In experiments on CsYZnSe3 (Cmcm), the volume is 29.82 Å³/atom (153 K, diffraction). We ran r2SCAN+D3 on CsYZnSe3 [Cmcm] and found that its average volume per atom is 29.7 Å³/atom.
We ran PBE0 on SrAuSi3 [I4mm, no. 107] and found that its average volume per atom is 19.3 Å³/atom.
As measured, ZnGeAs2 (I-42d) has a volume of 22.40 Å³/atom (diffraction). We ran B3LYP on chalcopyrite zinc germanium arsenide [I-42d, no. 122] and found that its average volume per atom is 23.8 Å³/atom.
When V4O7 (P-1) is measured, the volume is 9.82 Å³/atom (diffraction). When Magnéli phase tetravanadium heptoxide is calculated with r2SCAN+rVV10, the average volume per atom is 9.9 Å³/atom.
When W5B21 [P63/m, no. 176] is calculated with revPBE, the average volume per atom is 8.7 Å³/atom.
When Pd (Fm-3m) is measured, the volume is 14.75 Å³/atom (diffraction). We ran r2SCAN+D3 on palladium (Pd) and found that its average volume per atom is 14.7 Å³/atom.
In experiments on TlCr5Se8 (C2/m), the volume is 20.76 Å³/atom (diffraction). We ran GGA-PBE on TlCr5Se8 [C2/m, no. 12] and found that its average volume per atom is 21.3 Å³/atom.
When Fe2GeO4 (Fd-3m) is measured, the volume is 10.63 Å³/atom (diffraction). When iron orthogermanate (Fe2GeO4) [Fd-3m, no. 227] is calculated with revPBE, the average volume per atom is 11.0 Å³/atom.